Relaxed structures from a DFT study of Mo on Ba's site in BaTiO3 (R3m)

They can include metastable forms and reference structures, such as a clean host or a free molecule. Learned potentials proposed many of the starting structures, and made any amorphous part.

A periodic cell (Ba11MoO36Ti12, charge +4), relaxed in r2SCAN with forces of up to 0.17 eV/Å left:
60
Lattice="-5.6797 6.5584 -4.6628 2.8399 8.198 4.6628 5.6797 6.5584 -4.6628" pbc="T T T"
Ba 0.097 9.899 -6.971
O -2.897 9.808 -6.869
O -1.431 12.307 -6.884
O 1.462 12.355 -6.9
O 0.056 14.843 -6.884
Ti 0.101 13.199 -5.993
O -3.092 6.67 -4.665
Ba 0.074 6.615 -4.624
O 2.781 6.568 -4.618
O -1.533 8.993 -4.597
O 1.386 9.054 -4.601
O 4.246 9.135 -4.59
Ba -2.758 11.545 -4.634
O 0.014 11.454 -4.608
Ba 2.853 11.52 -4.634
O 4.286 13.948 -4.592
O 1.492 13.997 -4.615
Ba 0.033 16.416 -4.618
O 2.902 16.466 -4.616
O 5.406 6.844 -4.357
Ti 3.043 5.027 -3.501
Ti 0.163 9.921 -3.518
Ti 2.981 14.705 -3.522
Ti 5.44 9.958 -3.373
Ti -2.697 4.89 -3.322
Ba 0.18 13.056 -2.493
Ba 0.036 3.306 -2.257
O -2.83 3.37 -2.35
O -1.404 5.763 -2.311
Ba -2.784 8.196 -2.288
Ba 2.871 8.217 -2.344
O -4.206 10.662 -2.3
O 1.406 10.655 -2.309
O 4.249 10.716 -2.255
O 2.882 13.148 -2.278
Ba 5.744 13.159 -2.285
O 1.468 15.602 -2.3
O 4.305 15.615 -2.284
O 1.413 5.783 -2.243
O 0.015 8.171 -2.231
O -1.454 10.761 -2.235
O -2.79 13.318 -2.084
O -1.493 15.561 -2.05
Ti 0.286 16.444 -1.275
Ti 0.122 6.621 -1.223
Ti -2.865 11.304 -1.185
Ti 5.799 16.28 -1.135
Ti 2.879 11.637 -1.035
Mo -1.994 14.299 -0.651
Ba 0.025 9.881 0.01
O 4.207 12.311 0.035
O 1.391 12.385 0.019
O -1.484 12.591 0.023
O 0.114 4.804 0.096
O 1.45 7.404 0.085
O 4.225 7.467 0.128
O 2.855 9.887 0.079
O 7.036 12.296 0.1
Ti 2.825 8.281 1.013
O 1.383 9.114 2.368

A periodic cell (Ba11MoO36Ti12, charge +2, atomic moments summing to 1.8 μB), relaxed in r2SCAN with forces of up to 0.16 eV/Å left:
60
Lattice="-5.6797 6.5584 -4.6628 2.8399 8.198 4.6628 5.6797 6.5584 -4.6628" pbc="T T T"
Ba 0.057 9.844 -6.965
O -1.45 12.277 -6.923
O 1.384 12.316 -6.865
O -0.015 14.757 -6.917
O 1.459 17.249 -6.907
Ti 0.009 13.141 -6.01
Ti -2.712 8.259 -5.836
Ti 2.85 8.051 -5.676
Ba 2.844 11.473 -4.652
Ba -0.003 6.552 -4.634
O -1.489 8.957 -4.611
O 1.416 8.998 -4.619
O 4.199 9.106 -4.56
O -0.036 11.398 -4.576
Ba -2.843 11.462 -4.631
O 1.45 13.993 -4.587
O 4.211 13.981 -4.602
Ba 0.02 16.397 -4.644
O 2.867 16.475 -4.569
O 2.735 6.564 -4.523
Ti 5.658 9.783 -3.621
Ti 2.962 4.926 -3.491
Ti 0.101 9.891 -3.475
Ti 2.851 14.668 -3.549
Ti -2.799 4.861 -3.443
O -1.476 5.773 -2.353
Ba -2.871 8.176 -2.359
Ba 0.082 13.07 -2.39
Ba -0.003 3.265 -2.294
O 2.812 3.263 -2.293
O -0.011 8.156 -2.25
Ba 2.848 8.211 -2.317
O 1.388 10.622 -2.307
O 2.854 13.136 -2.291
Ba 5.715 13.095 -2.313
O 1.357 5.751 -2.205
O -1.435 10.661 -2.223
O 4.201 10.682 -2.196
O -2.756 13.169 -2.212
O -1.435 15.486 -2.242
O 1.417 15.598 -2.235
O 4.448 15.585 -2.245
Ti 0.021 6.559 -1.222
Ti -2.836 11.339 -1.174
Ti 2.955 11.518 -1.148
Mo -2.319 14.474 -0.774
O 1.316 2.497 0.025
O 4.206 7.406 0.044
Ba -0.002 9.833 0.013
O 1.284 12.388 0.003
O -1.643 12.641 -0.009
O -0.407 14.816 -0.048
O -0.052 4.924 0.082
O 1.398 7.413 0.12
O 2.78 9.847 0.128
O 4.184 12.298 0.051
O 7.015 12.367 0.054
Ti 2.861 8.189 1.019
O -0.005 11.518 2.263
O 1.721 8.841 2.866

A periodic cell (Ba11MoO36Ti12, charge +3, atomic moments summing to 0.9 μB), relaxed in r2SCAN with forces of up to 0.46 eV/Å left:
60
Lattice="-5.6797 6.5584 -4.6628 2.8399 8.198 4.6628 5.6797 6.5584 -4.6628" pbc="T T T"
Ba 0.084 9.91 -6.984
O -2.907 9.815 -6.856
O -1.447 12.311 -6.869
O 1.45 12.361 -6.896
O 0.048 14.86 -6.861
Ti 0.089 13.208 -5.979
O -3.028 6.652 -4.662
Ba 0.049 6.615 -4.619
O 2.759 6.579 -4.608
O -1.538 8.999 -4.602
O 1.377 9.057 -4.603
O 4.225 9.164 -4.58
Ba -2.768 11.541 -4.624
O 0.013 11.456 -4.599
Ba 2.854 11.538 -4.643
O 1.478 13.996 -4.614
O 4.283 13.953 -4.591
Ba 0.036 16.434 -4.606
O 2.902 16.464 -4.619
O 5.37 6.9 -4.314
Ti 3.031 5.026 -3.49
Ti 0.144 9.92 -3.516
Ti 2.977 14.726 -3.525
Ti -2.735 4.899 -3.361
Ti 5.446 9.965 -3.359
Ba 0.162 13.073 -2.455
Ba 0.034 3.297 -2.255
O -2.84 3.377 -2.348
O -1.411 5.76 -2.312
Ba -2.785 8.205 -2.294
Ba 2.872 8.226 -2.325
O -4.204 10.671 -2.296
O 1.406 10.655 -2.314
O 4.254 10.726 -2.252
O 2.877 13.151 -2.275
Ba 5.758 13.167 -2.272
O 1.477 15.613 -2.307
O 4.297 15.619 -2.285
O 1.405 5.784 -2.241
O 0.017 8.168 -2.227
O -1.442 10.733 -2.249
O -2.787 13.267 -2.132
O -1.467 15.569 -2.109
Ti 0.268 16.418 -1.277
Ti 0.111 6.612 -1.216
Ti -2.82 11.35 -1.194
Ti 5.79 16.295 -1.127
Ti 2.878 11.632 -1.028
Mo -2.038 14.356 -0.609
Ba 0.032 9.887 0.016
O 4.206 12.319 0.041
O 1.413 12.367 0.026
O -1.461 12.528 0.012
O 0.109 4.811 0.099
O 1.447 7.405 0.085
O 4.237 7.456 0.109
O 2.857 9.879 0.081
O 7.023 12.304 0.111
Ti 2.855 8.253 1.047
O 1.37 9.121 2.375

A periodic cell (Ba11MoO36Ti12, atomic moments summing to 1.9 μB), relaxed in r2SCAN with forces of up to 0.25 eV/Å left:
60
Lattice="-5.6797 6.5584 -4.6628 2.8399 8.198 4.6628 5.6797 6.5584 -4.6628" pbc="T T T"
Ba 0.024 9.834 -6.975
O -2.841 9.824 -6.87
O 2.877 9.805 -6.912
O -1.438 12.292 -6.917
O 1.396 12.275 -6.899
O -0.026 14.752 -6.865
Ti -0.008 13.095 -5.968
Ti -2.712 8.26 -5.853
Ti 2.852 8.183 -5.811
Ba 2.824 11.485 -4.658
Ba 0.022 6.54 -4.644
O 2.793 6.545 -4.57
O -1.482 8.981 -4.569
O 1.372 9.006 -4.589
O -0.028 11.423 -4.591
O 4.247 13.931 -4.591
O 1.45 13.952 -4.579
Ba 0.009 16.402 -4.649
O 2.837 16.374 -4.585
O 1.372 18.83 -4.56
O 4.169 9.091 -4.508
Ti 5.578 9.801 -3.553
Ti 2.85 14.724 -3.574
Ti 0.04 9.862 -3.506
Ba 0.002 3.329 -2.341
O -1.434 5.793 -2.3
Ba -2.898 8.192 -2.347
Ba 2.833 8.181 -2.325
O -4.188 10.714 -2.273
O -1.445 10.702 -2.253
O 1.438 10.673 -2.269
Ba 0.034 13.101 -2.346
O 2.859 13.105 -2.257
Ba 5.717 13.112 -2.287
O -1.377 15.598 -2.328
O 4.379 15.579 -2.267
O 1.378 5.771 -2.221
O -0.015 8.189 -2.238
O 4.248 10.668 -2.23
O 1.435 15.583 -2.222
O -2.736 13.289 -1.98
Ti -0.048 6.556 -1.248
Ti -2.817 11.461 -1.157
Ti 2.876 11.514 -1.201
Mo -2.366 15.025 -0.705
O 1.205 2.224 -0.008
Ba 2.819 4.915 0.014
Ba 0 9.827 0.009
O -0.309 14.69 -0.02
O -0.012 4.843 0.078
O 4.198 7.349 0.088
O 2.794 9.808 0.089
O -1.399 12.177 0.133
O 4.249 12.296 0.071
O 1.369 12.354 0.063
O 1.422 7.381 0.167
Ti 2.844 8.196 1.046
Ti -0.072 13.052 1.112
Ti 5.765 13.159 1.099
O 1.629 9.025 2.684

A periodic cell (Ba11MoO36Ti12, charge +1, atomic moments summing to 0.9 μB), relaxed in r2SCAN with forces of up to 0.12 eV/Å left:
60
Lattice="-5.6797 6.5584 -4.6628 2.8399 8.198 4.6628 5.6797 6.5584 -4.6628" pbc="T T T"
Ba 0.052 9.857 -6.966
O -2.844 9.853 -6.938
O -1.453 12.288 -6.9
O 1.376 12.308 -6.866
O -0.022 14.76 -6.899
O 1.439 17.213 -6.904
Ti -0.004 13.136 -5.99
Ti -2.7 8.259 -5.821
Ti 2.823 8.069 -5.648
Ba -0.003 6.536 -4.606
O -1.474 8.955 -4.594
O 1.423 8.991 -4.613
O 4.204 9.099 -4.554
O -0.029 11.39 -4.571
Ba -2.831 11.465 -4.616
Ba 2.849 11.471 -4.643
O -1.441 13.948 -4.57
O 1.463 13.988 -4.578
O 4.222 13.977 -4.606
Ba 0.031 16.38 -4.63
O 2.875 16.477 -4.564
O 2.744 6.569 -4.516
Ti 5.675 9.78 -3.597
Ti 2.949 4.91 -3.483
Ti 2.86 14.643 -3.508
Ti -2.804 4.886 -3.441
Ti 0.086 9.879 -3.446
O -1.52 5.771 -2.393
Ba 0.119 13.051 -2.379
Ba -0.012 3.306 -2.276
Ba -2.876 8.162 -2.343
O -0.014 8.171 -2.262
Ba 2.861 8.209 -2.266
O 1.392 10.622 -2.303
O -2.845 13.068 -2.278
Ba 5.686 13.078 -2.291
O 2.854 13.162 -2.296
O -1.38 15.624 -2.294
O 1.356 5.754 -2.198
O -1.426 10.64 -2.225
O 4.2 10.687 -2.186
O 1.435 15.613 -2.229
O 4.437 15.582 -2.239
Ti -2.834 11.325 -1.157
Ti 0.097 6.61 -1.13
Ti 2.938 11.44 -1.071
Mo -2.333 14.479 -0.957
O -1.653 12.625 -0.083
O -0.397 14.813 -0.104
O 1.33 2.518 0.037
Ba 0.008 9.833 0.044
O 1.292 12.376 -0.003
O -0.057 4.928 0.088
O 1.364 7.409 0.081
O 2.77 9.894 0.101
O 4.199 12.309 0.075
O 7.003 12.347 0.06
Ti 2.908 8.17 1.175
O -0.021 11.522 2.262
O 1.689 8.866 2.816

A periodic cell (Ba11MoO36Ti12, charge +1, atomic moments summing to 2.7 μB), relaxed in r2SCAN with forces of up to 0.28 eV/Å left:
60
Lattice="-5.6797 6.5584 -4.6628 2.8399 8.198 4.6628 5.6797 6.5584 -4.6628" pbc="T T T"
Ba 0.054 9.83 -6.953
O -1.444 12.286 -6.918
O 1.39 12.32 -6.872
O -0.017 14.77 -6.916
O 1.438 17.24 -6.911
Ti 0.017 13.116 -5.983
Ti -2.727 8.232 -5.82
O -3.165 6.62 -4.684
Ba 0.013 6.554 -4.632
O -1.466 8.982 -4.604
O 1.401 9.019 -4.599
O 4.215 9.09 -4.568
O -0.028 11.431 -4.588
Ba -2.836 11.462 -4.627
Ba 2.854 11.459 -4.648
O 1.446 13.983 -4.587
O 4.21 13.978 -4.599
Ba 0.015 16.394 -4.643
O 2.848 16.448 -4.567
O 2.751 6.565 -4.543
Ti 5.677 9.755 -3.581
Ti 2.962 4.901 -3.482
Ti 0.1 9.862 -3.495
Ti 2.855 14.688 -3.549
Ti -2.799 4.855 -3.445
Ba 0.086 13.062 -2.395
Ba 0.003 3.275 -2.29
O 2.821 3.288 -2.285
O -1.472 5.775 -2.345
Ba -2.859 8.191 -2.345
O -0.018 8.173 -2.253
Ba 2.847 8.205 -2.322
O 1.391 10.638 -2.298
O 2.844 13.13 -2.289
Ba 5.702 13.083 -2.311
O 1.361 5.763 -2.217
O -1.447 10.682 -2.222
O 4.196 10.68 -2.21
O -2.807 13.16 -2.218
O -1.449 15.551 -2.249
O 1.401 15.593 -2.234
O 4.405 15.586 -2.248
Ti 0.023 6.538 -1.205
Ti -2.833 11.369 -1.166
Ti 2.937 11.516 -1.161
Ti 5.737 16.223 -1.047
Mo -2.315 14.476 -0.765
O 1.348 2.527 0.044
Ba -0.01 9.834 0.009
O 4.187 12.296 0.05
O 1.298 12.379 0.006
O -1.604 12.558 0.02
O -0.05 4.943 0.062
O 1.394 7.414 0.104
O 4.204 7.413 0.061
O 2.773 9.848 0.112
O 7.01 12.328 0.063
Ti 2.845 8.203 1.029
O 0 11.517 2.28
O 1.623 8.889 2.735

A periodic cell (Ba11MoO36Ti12, charge -2), relaxed in r2SCAN with forces of up to 0.14 eV/Å left:
60
Lattice="-5.6797 6.5584 -4.6628 2.8399 8.198 4.6628 5.6797 6.5584 -4.6628" pbc="T T T"
Ba -0.004 9.796 -6.942
O 2.867 9.829 -6.914
O -2.79 9.93 -6.903
O 1.392 12.271 -6.903
O -0.014 14.772 -6.897
Ti -0.034 13.075 -5.915
Ti 2.84 8.145 -5.747
Ba 0.034 16.395 -4.687
Ba -0.012 6.535 -4.626
O 2.794 6.542 -4.589
O -1.47 8.981 -4.55
O 1.389 8.984 -4.603
O -0.035 11.433 -4.629
Ba 2.815 11.474 -4.632
O -1.425 13.9 -4.559
O 1.444 13.933 -4.59
O 4.235 13.943 -4.603
O 2.827 16.369 -4.595
O 1.386 18.831 -4.574
O 4.174 9.078 -4.525
Ti -0.012 9.825 -3.468
Ti 5.564 9.769 -3.503
Ti 2.823 14.686 -3.51
Ba -0.039 3.384 -2.323
O -1.46 5.79 -2.325
O 4.246 5.768 -2.256
Ba -2.891 8.171 -2.331
O -0.01 8.202 -2.251
Ba 2.81 8.172 -2.274
O -4.177 10.705 -2.29
O -1.411 10.661 -2.259
O 1.417 10.666 -2.322
O 4.279 10.662 -2.277
Ba 0.059 13.044 -2.334
O 2.862 13.127 -2.296
Ba 5.708 13.108 -2.277
O 4.352 15.579 -2.263
O 1.384 5.777 -2.241
O 1.399 15.542 -2.249
O -2.72 13.207 -2.032
Ti -0.009 16.401 -1.18
Ti 0.017 6.563 -1.136
Ti -2.814 11.447 -1.124
Ti 2.837 11.45 -1.09
Mo -2.206 15.074 -0.965
O 1.242 2.314 -0.056
O -0.025 4.888 0.048
Ba 2.813 4.905 0.031
O 2.777 9.849 -0.041
O 1.409 12.304 0.02
O -0.27 14.652 -0.018
O 1.387 7.35 0.121
Ba 0.011 9.807 0.053
O -1.399 12.159 0.146
O 4.249 12.288 0.052
Ti 2.895 8.201 1.211
Ti -0.099 13.072 1.189
Ti 5.763 13.105 1.156
O 4.265 9.399 2.085
O 1.578 9.052 2.57

A periodic cell (Ba11MoO36Ti12, charge -2, atomic moments summing to 1.8 μB), relaxed in r2SCAN with forces of up to 0.45 eV/Å left:
60
Lattice="-5.6797 6.5584 -4.6628 2.8399 8.198 4.6628 5.6797 6.5584 -4.6628" pbc="T T T"
O -1.428 12.283 -6.952
Ba -0.006 9.826 -6.922
O 2.865 9.845 -6.943
O -2.849 9.856 -6.896
O 1.42 12.257 -6.921
O -0.016 14.772 -6.899
Ti -2.798 8.224 -5.839
Ti -0.037 13.106 -5.848
Ti 2.851 8.187 -5.709
Ba 0.024 16.406 -4.656
O 2.802 6.549 -4.588
Ba -0.004 6.551 -4.606
O -1.487 8.973 -4.559
O 1.386 8.988 -4.623
O -0.027 11.441 -4.618
Ba -2.854 11.464 -4.622
Ba 2.822 11.482 -4.603
O -1.451 13.868 -4.64
O 1.427 13.935 -4.601
O 4.249 13.933 -4.633
O 2.828 16.387 -4.623
O 1.388 18.808 -4.604
O 4.158 9.075 -4.547
Ti 2.916 4.965 -3.479
Ti 2.834 14.729 -3.466
Ti -2.951 4.892 -3.418
Ti -0.018 9.838 -3.425
Ti 5.607 9.799 -3.439
O -1.301 15.59 -2.466
Ba -0.028 3.373 -2.325
O -1.452 5.774 -2.345
O 1.408 5.762 -2.264
Ba -2.884 8.189 -2.297
O 0.003 8.21 -2.259
Ba 2.837 8.19 -2.282
O 1.42 10.649 -2.301
O -4.236 10.677 -2.347
O -1.422 10.676 -2.276
O 4.265 10.662 -2.264
Ba 0.057 13.064 -2.32
O 2.869 13.12 -2.29
Ba 5.706 13.12 -2.26
O 1.482 15.565 -2.253
O 4.355 15.564 -2.299
O -2.719 13.271 -2.071
Ti -0.022 6.54 -1.125
Ti 2.837 11.5 -1.093
Ti -2.816 11.494 -1.049
Mo -2.311 15.081 -0.798
O 1.198 2.257 -0.046
O -0.022 4.911 0.014
O 2.808 9.839 0.045
O 1.414 12.31 0.006
O 4.249 12.292 0.047
O -0.284 14.691 -0.047
O 1.4 7.36 0.13
Ba -0.001 9.825 0.059
O -1.417 12.178 0.106
Ti 2.858 8.196 1.138
O 1.616 9.046 2.597

A periodic cell (Ba11MoO36Ti12, charge +4), relaxed in r2SCAN with forces of up to 0.15 eV/Å left:
60
Lattice="-5.6797 6.5584 -4.6628 2.8399 8.198 4.6628 5.6797 6.5584 -4.6628" pbc="T T T"
Ba 0.096 9.905 -6.97
O -2.9 9.787 -6.873
O -1.462 12.278 -6.895
O 1.469 12.334 -6.924
O 0.05 14.854 -6.92
Ti 0.159 13.225 -5.957
Ti 3.034 8.117 -5.72
O -3.093 6.655 -4.668
O 1.39 13.935 -4.692
Ba 0.077 6.598 -4.611
O 2.778 6.576 -4.621
O -1.53 8.966 -4.606
O 1.394 9.034 -4.614
O 4.239 9.12 -4.607
O 0.005 11.42 -4.613
Ba -2.756 11.528 -4.631
Ba 2.859 11.529 -4.623
O 4.267 13.937 -4.598
Ba 0.026 16.407 -4.615
O 2.879 16.444 -4.626
O 5.398 6.819 -4.356
Ti 3.058 5.021 -3.481
Ti 0.171 9.9 -3.522
Ti 3.049 14.741 -3.451
Ti -2.706 4.882 -3.306
Ti 5.466 9.968 -3.338
Ba 0.177 13.038 -2.502
Ba 0.045 3.303 -2.264
O -2.832 3.354 -2.344
O -1.403 5.749 -2.312
Ba -2.773 8.191 -2.281
Ba 2.881 8.208 -2.327
O 1.406 10.639 -2.311
O -4.221 10.66 -2.308
O 4.25 10.709 -2.258
O 2.867 13.137 -2.289
Ba 5.75 13.161 -2.263
O 1.451 15.572 -2.32
O 4.256 15.579 -2.328
O 1.408 5.773 -2.239
O 0.017 8.159 -2.231
O -1.463 10.745 -2.233
O -2.791 13.308 -2.082
O -1.502 15.546 -2.049
Ti 0.283 16.423 -1.281
Ti 0.124 6.61 -1.208
Ti -2.867 11.295 -1.178
Ti 2.867 11.634 -1.031
Mo -1.992 14.28 -0.643
Ba 0.028 9.881 0.009
O 4.197 12.3 0.025
O 1.389 12.373 0.016
O -1.486 12.563 0.012
O 0.104 4.794 0.091
O 1.439 7.392 0.093
O 4.205 7.457 0.124
O 2.847 9.876 0.083
O 7.039 12.279 0.094
Ti 2.821 8.274 1.021
O 1.366 9.11 2.372

A periodic cell (Ba11MoO36Ti12, charge +3, atomic moments summing to 0.9 μB), relaxed in r2SCAN with forces of up to 0.27 eV/Å left:
60
Lattice="-5.6797 6.5584 -4.6628 2.8399 8.198 4.6628 5.6797 6.5584 -4.6628" pbc="T T T"
O 2.839 9.79 -6.96
Ba -0.039 9.881 -6.99
O 1.418 12.287 -6.916
O -0.001 14.761 -6.92
O -1.423 12.305 -6.844
O 1.412 17.274 -6.838
Ti 0.015 13.122 -6.038
Ti 2.676 8.274 -5.86
Ti -2.729 8.154 -5.586
O 4.355 9.032 -4.661
Ba 2.83 11.465 -4.674
O 1.652 19.22 -4.691
O -1.412 9.014 -4.636
O 1.455 8.975 -4.605
Ba -2.834 11.494 -4.643
O 1.424 13.974 -4.587
O 4.191 13.974 -4.594
O 2.787 16.485 -4.577
O -2.666 6.588 -4.508
O -4.158 9.176 -4.54
O 0.02 11.401 -4.537
Ti 5.701 9.767 -3.639
Ti 2.764 14.658 -3.532
Ti 2.772 4.852 -3.418
Ti 0.009 9.928 -3.448
O 1.447 5.759 -2.38
Ba 2.894 8.177 -2.419
Ba 5.516 13.016 -2.414
Ba -0.018 3.259 -2.305
O -0.04 8.149 -2.278
Ba -2.869 8.171 -2.275
O -1.453 10.671 -2.283
Ba -0.056 13.148 -2.3
O 2.762 13.128 -2.293
O 1.207 15.601 -2.259
O -1.385 5.702 -2.238
O 1.38 10.635 -2.245
O 4.138 10.678 -2.244
O 4.242 15.582 -2.229
Ti -0.074 6.548 -1.286
Ti 2.803 11.459 -1.202
O -1.907 15.321 -1.225
Ti -2.88 11.343 -1.147
O 1.405 7.38 -0.067
O 6.089 14.803 -0.057
Ba -0.066 9.839 0.023
Ba 5.648 9.834 -0.005
O -1.356 12.36 0.017
O 4.362 12.369 0.003
Ba 2.868 14.725 0.011
O 0.017 4.909 0.058
O 2.832 9.856 0.125
O 1.416 12.306 0.071
O 4.228 7.457 0.155
Ti 2.697 8.142 0.887
Ti -0.052 13.104 1.07
O 5.656 11.505 2.28
O 2.691 6.651 2.389
O 1.398 8.887 2.371
Mo 2.261 7.906 3.833

A periodic cell (Ba11MoO36Ti12, charge +2, atomic moments summing to 1.8 μB), relaxed in r2SCAN with forces of up to 0.12 eV/Å left:
60
Lattice="-5.6797 6.5584 -4.6628 2.8399 8.198 4.6628 5.6797 6.5584 -4.6628" pbc="T T T"
O -1.177 12.347 -7.268
O 0.055 14.752 -7.086
O 1.329 12.18 -7.034
Ti -0.002 13.048 -5.666
O 4.244 8.994 -4.687
O -0.074 11.447 -4.686
Ba 2.857 11.416 -4.661
O 1.391 13.847 -4.705
O 4.242 13.915 -4.681
Ba 0.016 16.318 -4.674
O 2.766 16.386 -4.669
O 1.661 19.118 -4.662
O -1.516 8.871 -4.647
O 1.377 9.009 -4.629
Ba -2.83 11.43 -4.633
Mo 3.175 20.488 -4.09
Ti 5.747 9.638 -3.543
Ti 0.101 9.708 -3.453
Ti 2.952 14.634 -3.451
O -1.458 5.728 -2.415
O 1.541 5.704 -2.354
Ba -2.849 8.104 -2.355
O 0.001 8.193 -2.359
O 2.844 13.105 -2.363
O -2.79 13.155 -2.366
O 4.216 15.506 -2.384
Ba 2.9 8.129 -2.335
O -1.45 10.634 -2.269
O 1.407 10.632 -2.348
O 4.228 10.645 -2.332
O 7.089 10.671 -2.315
Ba -0.008 13.076 -2.28
Ba 5.741 13.064 -2.322
O 0.072 18.002 -2.342
O 1.317 15.486 -2.229
Ba 2.858 17.865 -2.248
Ti -2.84 11.278 -1.2
Ti 2.894 11.327 -1.229
Ti 0.018 16.407 -1.207
Ti 0.077 6.523 -1.06
Ti 5.861 16.285 -1.116
O -0.023 4.961 -0.081
O 4.256 7.339 -0.072
O 2.821 9.896 -0.057
O 1.394 2.55 -0.032
O 1.387 7.347 -0.042
Ba 0.021 9.782 0.011
O 1.381 12.34 -0.011
O 4.398 12.28 0.002
O -0.638 14.663 0.043
Ba 2.883 14.71 -0.008
O 5.63 14.771 -0.039
O -1.518 12.272 0.072
Ti 5.666 13.114 1.13
Ti 0.156 12.975 1.235
Ti 2.895 8.145 1.327
O 4.233 9.039 2.213
O 1.405 8.995 2.313
O 0.029 11.442 2.32
Ba 2.897 11.44 2.323

A periodic cell (Ba11MoO36Ti12, charge +1, atomic moments summing to 2.8 μB), relaxed in r2SCAN with forces of up to 0.16 eV/Å left:
60
Lattice="-5.6797 6.5584 -4.6628 2.8399 8.198 4.6628 5.6797 6.5584 -4.6628" pbc="T T T"
O 1.464 12.234 -6.993
O -2.855 9.772 -6.944
O -1.393 12.168 -6.882
Ti 2.706 8.297 -5.871
Ti -0.127 13.066 -5.895
O 1.439 8.958 -4.672
Ba 2.795 11.491 -4.654
O -1.372 13.898 -4.716
O 1.453 13.955 -4.669
O 1.47 18.766 -4.674
Mo 5.23 7.347 -4.642
O -1.433 9.019 -4.606
O 4.249 9.062 -4.645
O 0.032 11.427 -4.639
O 2.884 16.329 -4.612
O 3.197 6.569 -4.536
Ti -2.998 5.002 -3.555
Ti 2.733 14.785 -3.564
Ti 2.789 4.955 -3.477
Ti -0.147 9.862 -3.521
Ti 5.659 10.009 -3.432
O 5.595 7.986 -2.566
Ba -0.027 3.335 -2.363
Ba -2.921 8.199 -2.363
Ba -0.024 13.091 -2.363
O -1.285 15.503 -2.386
O -1.383 5.749 -2.29
O 1.5 5.747 -2.344
O 0.013 8.16 -2.295
Ba 2.784 8.231 -2.294
O -4.26 10.568 -2.35
O -1.368 10.608 -2.332
O 1.481 10.649 -2.28
O 4.318 10.628 -2.308
O -2.803 13.025 -2.319
O 2.87 13.068 -2.307
Ba 5.7 13.172 -2.282
O 1.474 15.536 -2.323
O 4.369 15.531 -2.271
Ba 2.791 18.01 -2.341
O 5.694 17.977 -2.322
Ti -0.134 6.616 -1.198
Ti 2.721 11.544 -1.201
Ti -0.123 16.349 -1.239
Ti -2.864 11.626 -1.117
O 1.246 2.202 -0.086
O 0.041 4.891 0.034
Ba 2.802 4.925 0.019
O -1.383 7.339 -0.004
Ba -0.024 9.844 -0.016
Ba 5.661 9.851 -0.01
O -1.399 12.268 0.007
O 1.462 12.274 -0.014
O 4.35 12.381 0.04
O 0.041 14.701 0.019
Ba 2.804 14.759 -0.005
O 1.463 7.438 0.119
O 2.872 9.81 0.102
Ti 2.807 8.24 1.167
O 1.68 8.979 2.601

A periodic cell (Ba11MoO36Ti12, charge +1, atomic moments summing to 0.9 μB), relaxed in r2SCAN with forces of up to 0.19 eV/Å left:
60
Lattice="-5.6797 6.5584 -4.6628 2.8399 8.198 4.6628 5.6797 6.5584 -4.6628" pbc="T T T"
O 1.462 12.232 -6.991
O -2.858 9.774 -6.947
O -1.396 12.17 -6.876
Ti 2.705 8.294 -5.869
Ti -0.124 13.066 -5.898
Mo 5.224 7.369 -4.656
O 1.437 8.954 -4.675
Ba 2.791 11.49 -4.657
O -1.374 13.9 -4.717
O 1.453 13.957 -4.672
O 1.469 18.763 -4.671
O -1.439 9.021 -4.606
O 4.235 9.064 -4.624
O 0.031 11.429 -4.638
O 2.889 16.328 -4.612
O 3.215 6.572 -4.538
Ti -2.998 5.001 -3.553
Ti 2.733 14.784 -3.564
Ti 2.795 4.951 -3.476
Ti -0.148 9.861 -3.52
Ti 5.657 10.002 -3.423
O 5.595 8.001 -2.572
Ba -0.025 3.339 -2.36
Ba -2.92 8.196 -2.366
Ba -0.018 13.095 -2.365
O -1.283 15.501 -2.387
O -1.384 5.746 -2.289
O 1.5 5.751 -2.347
O 0.01 8.16 -2.297
Ba 2.781 8.229 -2.295
O -4.259 10.57 -2.347
O -1.367 10.61 -2.334
O 1.481 10.649 -2.284
O 4.32 10.636 -2.303
O -2.8 13.025 -2.316
O 2.87 13.066 -2.31
Ba 5.706 13.174 -2.285
O 1.476 15.537 -2.323
O 4.372 15.528 -2.272
Ba 2.786 18.008 -2.337
O 5.695 17.973 -2.321
Ti -0.132 6.609 -1.198
Ti 2.722 11.542 -1.201
Ti -0.118 16.347 -1.239
Ti -2.868 11.625 -1.116
O 1.238 2.192 -0.092
O 0.037 4.889 0.035
Ba 2.796 4.925 0.016
O -1.385 7.336 -0.005
Ba -0.019 9.836 -0.019
Ba 5.666 9.851 -0.007
O -1.398 12.263 0.008
O 1.461 12.27 -0.015
O 4.351 12.388 0.037
O 0.038 14.697 0.018
Ba 2.796 14.759 -0.004
O 1.463 7.438 0.119
O 2.875 9.813 0.102
Ti 2.812 8.238 1.163
O 1.689 8.978 2.61
